DFT results

Compound, Space group, System, Theory, Remark, Formation energy [eV per atom], measured
triclinic Cu₂CdGeTe₄, P1, -, MACE-MPA-0 (machine-learned potential), -, -0.2, -
tetragonal Ba₃SrMg₄, P4/mmm, -, r2SCAN+D4, doubtful: it includes the strain energy of another functional's geometry, -0.1, -
orthorhombic WMoPt₂, Cmmm, -, BEEF-vdW, -, -0.2, -
tetragonal ScB₄Sb₅, I-4, -, HSE06, -, 0.4, -
tetragonal ZrNi₂Si₅, I4/mmm, -, MACE-MPA-0 (machine-learned potential), -, -0.3, -
Al4Ti3C6, R-3m, -, r²SCAN, -, -0.6, -
tetragonal Ca₃In₂O₆, I4/mmm, -, AM05, doubtful: it includes the strain energy of another functional's geometry, -2.1, -
Sc2CdS4, Fd-3m, -, GGA-PBEsol, -, -1.6, -
trigonal Nb₃TiC₂N₂, P3m1, -, GGA-PBEsol, -, -1.1, -
tetragonal Ta₅WCo₄, P4/mmm, -, AM05, doubtful: it includes the strain energy of another functional's geometry, -0.1, -
rhombohedral BaSrLa₂CoTe₂O₁₂, R3, -, HSE06, -, -2.3, -
Mg2Cu, P-3m1, -, r²SCAN, -, 0.1, Mg2Cu (Fddd): formation enthalpy -29 kJ/mol (by calorimetry)
trigonal RuCoNi, P3m1, -, LDA, -, 0.1, -
LaCoGa6, P4/mmm, -, GGA-PBEsol, -, -0.5, -
orthorhombic K₈AgAuBr₆, Immm, -, PET-OMAD-S (machine-learned potential), -, -1.3, -
hexagonal TiMnIr₆, P-6m2, -, rev-vdW-DF2, doubtful: it includes the strain energy of another functional's geometry, -0.4, -
TaRuSi, Pnma, -, GAM, -, -1.0, -
tetragonal Mn₄Ni₅, I4/mmm, -, GGA-PBEsol, not the ground state, 0.0, -
monoclinic Sr₃Pb₅O₈, Cm, -, LDA, doubtful: it includes the strain energy of another functional's geometry, -2.1, -
monoclinic Y₃LuC₃, Cc, -, GGA-PBEsol, -, -0.3, -
trigonal Ti₂CN, P-3m1, "P-3m1 chemical order, 33% hetero-pairs", r²SCAN, -, -1.3, -
tetragonal Hg₅S₂Te₃, I-4m2, -, GGA-PBEsol, -, -0.1, -
hexagonal Hf₃Ru₃GeSi₂, P-62m, -, r2SCAN+SOC, doubtful: it includes the strain energy of another functional's geometry, -0.9, -
orthorhombic Ni₃Au₂AgBi₂, Amm2, -, OFR2, doubtful: it includes the strain energy of another functional's geometry, 0.2, -